At the GFN1-xTB (tight binding) level, zinc-blende CuCl (F-43m) (started as zinc blende) shows a K0 of 60 GPa. In experiments on it, the bulk modulus is 39.3 GPa (sphalerite). According to GFN1-xTB (tight binding), Al4PAs2Sb (I-42m) has a K0 of 70 GPa. At the PBE level, YP (Fm-3m) shows a K0 of 86 GPa. According to rVV10, rock-salt CdTe (Fm-3m) has a K0 of 48 GPa. In experiments on it, the bulk modulus is 68.7 GPa (6-coordinate, high-pressure phase). At the r²SCAN+SOC level, tantalum monoarsenide (I4₁md) shows a K0 of 186 GPa. According to GFN1-xTB (tight binding), NbWMo2S8 (Pmm2) has a K0 of 55 GPa. At the vdW-DF-cx level, In2AsSb (P-4m2) shows a K0 of 47 GPa. According to MACE-MPA-0 (machine-learned potential), Cu2SeP (R-3m) has a K0 of 89 GPa. At the PET-MAD-S 1.6 (machine-learned potential) level, ZnSiN2 (R3m) shows a K0 of 186 GPa. At the PBEsol level, NaSb (P2₁/c) shows a K0 of 22 GPa. At the BLYP level, rocksalt zirconium(III) nitride (Fm3̄m) shows a K0 of 232 GPa. In the lab, it shows a bulk modulus of 216 GPa (single crystal, from measured single-crystal elastic constants). At the revTPSS level, cubic lead hafnium oxide (Pm3̄m) (at 5 GPa) shows a K0 of 200 GPa. Experiment gives PbHfO3 (orthorhombic perovskite, Pbam) at ambient pressure a bulk modulus of 142 GPa. At the PBE level, L12 Cu₃Pt shows a K0 of 169 GPa. At the SevenNet-0+D3(BJ) (machine-learned potential) level, AlGaIn₂Sb₄ (R3m) shows a K0 of 45 GPa. At the r2SCAN level, Ga₃Y (Pm3̄m) shows a K0 of 73 GPa. At the PBE level, hexagonal tripotassium bismuthide (P6₃/mmc) shows a K0 of 10 GPa. According to PET-MAD-S 1.6 (machine-learned potential), NbTiGa6 (C2/m) has a K0 of 99 GPa. At the PBEsol level, Pb2SnNb3O9 (P-3m1) shows a K0 of 195 GPa. According to CHGNet 0.3.0 (machine-learned potential), HfO₈Ti₂V (Pmmm) has a K0 of 221 GPa. According to PBE, rock-salt GaP (Fm-3m) has a K0 of 80 GPa. In experiments on GaP (F-43m), the bulk modulus is 88 GPa (293 K). According to PBEsol, S (Pm-3m) has a K0 of 99 GPa. In experiments on S (orthorhombic, Fddd), the bulk modulus is 7.61 GPa. At the PET-MAD-S 1.6 (machine-learned potential) level, TiWSi4 (Amm2) shows a K0 of 159 GPa. According to PET-OMat-S (machine-learned potential), C₂SiTi (Pm) has a K0 of 176 GPa. According to PET-OMAD-S (machine-learned potential), MgS₂Te₂Zn₃ (P3m1) has a K0 of 55 GPa.